Simulation summary

When HfZrV10 (space group C2/m) is calculated with MACE-MPA-0 (machine-learned potential), the formation energy from the elements is 0.1 eV per atom.
When monoclinic PbSn2ZnSe3S (space group Cm) is calculated with r²SCAN, the formation energy from the elements is -0.6 eV per atom.
We ran GGA-PBEsol on trigonal Cd3SSeTe (space group P3m1) and found that its formation energy from the elements is -0.5 eV per atom.
When Ge4Si3C (space group Pm) is calculated with GGA-PBEsol, the formation energy from the elements is 0.3 eV per atom.
When tetragonal Ni2CuAl (space group P4/mmm) is calculated with r2SCAN+rVV10, the formation energy from the elements is -0.4 eV per atom. In experiments on Ni2CuAl (alloy, Pm-3m), the formation enthalpy is -155.6 kJ/mol (high-temperature direct reaction calorimetry).
We ran HSE on hexagonal SrAlGa4 (space group P6/mmm) and found that its formation energy from the elements is -0.3 eV per atom.
When monoclinic Cd3S2Se (space group C2/c) is calculated with rev-vdW-DF2, the formation energy from the elements is -0.6 eV per atom.
We ran LDA on monoclinic CsRb2NbSe3Te (space group Cm) and found that its formation energy from the elements is -1.0 eV per atom.
When tetragonal SrAg2S2 (space group I41/amd) is calculated with r²SCAN, the formation energy from the elements is -1.1 eV per atom.
We ran r²SCAN on orthorhombic TaPt2 (space group Immm) and found that its formation energy from the elements is -0.8 eV per atom.
We ran GGA-PBEsol on tetragonal Cs3Ag2Br (space group P4/mmm) and found that its formation energy from the elements is -0.5 eV per atom.
We ran SG4 on cubic YPd7 (space group Fm-3m) and found that its formation energy from the elements is -0.4 eV per atom.
When orthorhombic Sr2Mg4Bi3Sb (space group Amm2) is calculated with r²SCAN, the formation energy from the elements is -0.7 eV per atom.
We ran r²SCAN on orthorhombic LaMgZn2 (space group Amm2) and found that its formation energy from the elements is -0.2 eV per atom.
When triclinic C2BrNO (space group P-1) is calculated with r2SCAN+D3(BJ), the formation energy from the elements is 0.0 eV per atom.
We ran rMS-RPBEl on trigonal CsAu3S2 (space group P-3m1) and found that its formation energy from the elements is -0.5 eV per atom.
When orthorhombic BaTiS3 (space group Cmmm) is calculated with PET-OMat-S (machine-learned potential), the formation energy from the elements is -1.6 eV per atom.
We ran GGA-PBEsol on tetragonal LaPb2 (space group I41/amd) and found that its formation energy from the elements is -0.3 eV per atom. Measurements on LaPb2 (phase not stated) find a formation enthalpy of -180.8 kJ/mol (direct isoperibol calorimetry).
When Zr3TaSi4Te4 (space group I4mm) is calculated with SCAN+rVV10, the formation energy from the elements is -0.7 eV per atom.
When trigonal BiGaTeO6 (space group P312) is calculated with RPA@r2SCAN, the formation energy from the elements is -1.5 eV per atom.
When TiSi2O6 (space group P-31m) is calculated with LDA, the formation energy from the elements is -3.2 eV per atom.
When tetragonal Ca4AsS2Cl (space group I4/mmm) is calculated with r2SCAN+D3(BJ), the formation energy from the elements is -2.3 eV per atom.
We ran r²SCAN on rhombohedral RbLi2Sb (space group R-3m) and found that its formation energy from the elements is -0.7 eV per atom.
We ran SevenNet-0+D3(BJ) (machine-learned potential) on rhombohedral ordered Hf0.25Zr0.75Br2 (space group R3m) and found that its formation energy from the elements is -1.5 eV per atom.